LaPtCu<sub>4</sub> [P-6m2], at the lattice parameters of SrPtCu<sub>4</sub> by PBEsol -> basal-plane resistivity due to electron-phonon scattering at 300 K 27.65 uOhm cm, c-axis ρ<sub>e</sub>-ph at 300 K 12.95 uOhm cm, λ 0.285, average distance an electron travels between collisions at 300 K 7.610 nm
Cu<sub>2</sub>In [P4/nmm] by r²SCAN -> basal-plane resistivity due to electron-phonon scattering at 300 K 5.182 uOhm cm, c-axis ρ<sub>e</sub>-ph at 300 K 5.729 uOhm cm, λ 0.400, average distance an electron travels between collisions at 300 K 13.87 nm
YTiHfIr2 [I-4m2] by r²SCAN -> basal-plane resistivity due to electron-phonon scattering at 300 K 56.84 uOhm cm, c-axis ρ<sub>e</sub>-ph at 300 K 53.18 uOhm cm, λ 0.406, average distance an electron travels between collisions at 300 K 3.323 nm
niobium digermanide [I4/mmm] by r²SCAN -> basal-plane resistivity due to electron-phonon scattering at 300 K 11.19 uOhm cm, c-axis ρ<sub>e</sub>-ph at 300 K 15.74 uOhm cm, λ 0.300, average distance an electron travels between collisions at 300 K 11.74 nm; vs experiment: NbGe2 (P6222): resistivity = 54 μΩ cm (in the basal plane, 300 K, PPMS resistivity), resistivity = 29 μΩ cm (along c, 300 K, PPMS resistivity); NbGe2 (P6422): electron–phonon coupling constant = 0.51 (single crystal, by McMillan's formula, inverted McMillan equation)
LaScPd<sub>2</sub>Ga<sub>2</sub> [P-3m1] by r²SCAN -> basal-plane resistivity due to electron-phonon scattering at 300 K 49.37 uOhm cm, c-axis ρ<sub>e</sub>-ph at 300 K 54.59 uOhm cm, λ 0.682, average distance an electron travels between collisions at 300 K 3.428 nm
GaBNSb [P3m1], ε<sub>biax</sub> = +3.6% in the (0001) plane, all other strains zero by r²SCAN -> basal-plane resistivity due to electron-phonon scattering at 300 K 46.18 uOhm cm, c-axis ρ<sub>e</sub>-ph at 300 K 111.3 uOhm cm, λ 0.388, average distance an electron travels between collisions at 300 K 8.057 nm
Ti<sub>3</sub>Ta<sub>2</sub>NbC<sub>6</sub> [P-3m1] by r²SCAN -> basal-plane resistivity due to electron-phonon scattering at 300 K 18.24 uOhm cm, c-axis ρ<sub>e</sub>-ph at 300 K 19.34 uOhm cm, λ 0.553, average distance an electron travels between collisions at 300 K 5.825 nm
Hf2Te [I4/mmm], on the lattice of Ti2Te by r²SCAN -> basal-plane resistivity due to electron-phonon scattering at 300 K 15.41 uOhm cm, c-axis ρ<sub>e</sub>-ph at 300 K 11.48 uOhm cm, λ 0.374, average distance an electron travels between collisions at 300 K 8.366 nm
W<sub>2</sub>Nb<sub>2</sub>Ge<sub>3</sub>Si<sub>5</sub> [P4mm] by r²SCAN -> basal-plane resistivity due to electron-phonon scattering at 300 K 13.68 uOhm cm, c-axis ρ<sub>e</sub>-ph at 300 K 42.26 uOhm cm, λ 0.206, average distance an electron travels between collisions at 300 K 12.81 nm
Mg<sub>2</sub>AuAg [P4/mmm] by r²SCAN -> basal-plane resistivity due to electron-phonon scattering at 300 K 5.038 uOhm cm, c-axis ρ<sub>e</sub>-ph at 300 K 5.113 uOhm cm, λ 0.299, average distance an electron travels between collisions at 300 K 19.93 nm
AuAg2Zn [I-4m2] by r²SCAN -> basal-plane resistivity due to electron-phonon scattering at 300 K 6.178 uOhm cm, c-axis ρ<sub>e</sub>-ph at 300 K 5.690 uOhm cm, λ 0.396, average distance an electron travels between collisions at 300 K 14.89 nm
MgTaRh2 [I4/mmm] by r²SCAN -> basal-plane resistivity due to electron-phonon scattering at 300 K 55.42 uOhm cm, c-axis ρ<sub>e</sub>-ph at 300 K 9.477 uOhm cm, λ 0.317, average distance an electron travels between collisions at 300 K 9.514 nm
Y<sub>3</sub>CuZn<sub>2</sub> [P4/mmm] by r²SCAN -> basal-plane resistivity due to electron-phonon scattering at 300 K 47.66 uOhm cm, c-axis ρ<sub>e</sub>-ph at 300 K 58.21 uOhm cm, λ 0.573, average distance an electron travels between collisions at 300 K 2.935 nm
InSc<sub>2</sub>Zr [P4/mmm] by r²SCAN -> basal-plane resistivity due to electron-phonon scattering at 300 K 33.44 uOhm cm, c-axis ρ<sub>e</sub>-ph at 300 K 93.47 uOhm cm, λ 0.476, average distance an electron travels between collisions at 300 K 3.740 nm
Zr2W2C3 [R-3m] by r²SCAN -> basal-plane resistivity due to electron-phonon scattering at 300 K 56.78 uOhm cm, c-axis ρ<sub>e</sub>-ph at 300 K 68.12 uOhm cm, λ 0.665, average distance an electron travels between collisions at 300 K 3.970 nm
Ti<sub>3</sub>Zn<sub>2</sub>Si [P4/mmm] by r²SCAN -> basal-plane resistivity due to electron-phonon scattering at 300 K 20.54 uOhm cm, c-axis ρ<sub>e</sub>-ph at 300 K 83.98 uOhm cm, λ 0.425, average distance an electron travels between collisions at 300 K 4.517 nm
LaSi2 [P63mc] by PBEsol -> basal-plane resistivity due to electron-phonon scattering at 300 K 24.17 uOhm cm, c-axis ρ<sub>e</sub>-ph at 300 K 44.05 uOhm cm, λ 0.462, average distance an electron travels between collisions at 300 K 5.312 nm; vs experiment: LaSi2 (I41/amd): resistivity = 236 μΩ cm (293 K)
HfGe [P6<sub>3</sub>/mmc] by PBEsol -> basal-plane resistivity due to electron-phonon scattering at 300 K 19.54 uOhm cm, c-axis ρ<sub>e</sub>-ph at 300 K 12.96 uOhm cm, λ 0.101, average distance an electron travels between collisions at 300 K 29.94 nm; vs experiment: HfGe (Pnma): resistivity = 160 μΩ cm (polycrystal, 293 K, four-probe)
NbWMo [P3m1] by r²SCAN -> basal-plane resistivity due to electron-phonon scattering at 300 K 4.366 uOhm cm, c-axis ρ<sub>e</sub>-ph at 300 K 4.259 uOhm cm, λ 0.234, average distance an electron travels between collisions at 300 K 19.62 nm
Hf<sub>2</sub>CS [R3m] by r²SCAN (remark: doubtful) -> basal-plane resistivity due to electron-phonon scattering at 300 K 29.90 uOhm cm, c-axis ρ<sub>e</sub>-ph at 300 K 62.54 uOhm cm, λ 0.105, average distance an electron travels between collisions at 300 K 26.10 nm
Ru<sub>2</sub>Pt [P-62m], at the lattice parameters of Ru<sub>2</sub>Ni by PBEsol -> basal-plane resistivity due to electron-phonon scattering at 300 K 15.18 uOhm cm, c-axis ρ<sub>e</sub>-ph at 300 K 11.67 uOhm cm, λ 0.494, average distance an electron travels between collisions at 300 K 4.871 nm
HfZr<sub>2</sub>C<sub>2</sub> [R-3m], at the lattice parameters of HfTi<sub>2</sub>C<sub>2</sub> by PBEsol -> basal-plane resistivity due to electron-phonon scattering at 300 K 14.27 uOhm cm, c-axis ρ<sub>e</sub>-ph at 300 K 18.68 uOhm cm, λ 0.174, average distance an electron travels between collisions at 300 K 13.31 nm
SrAu2MgSn [I-4m2], on the lattice of SrAu2ZnSn by r²SCAN -> basal-plane resistivity due to electron-phonon scattering at 300 K 22.00 uOhm cm, c-axis ρ<sub>e</sub>-ph at 300 K 24.10 uOhm cm, λ 0.447, average distance an electron travels between collisions at 300 K 6.954 nm
HfMoSi [P-62m] by PBEsol (remark: doubtful) -> basal-plane resistivity due to electron-phonon scattering at 300 K 156.8 uOhm cm, c-axis ρ<sub>e</sub>-ph at 300 K 66.37 uOhm cm, λ 0.865, average distance an electron travels between collisions at 300 K 1.495 nm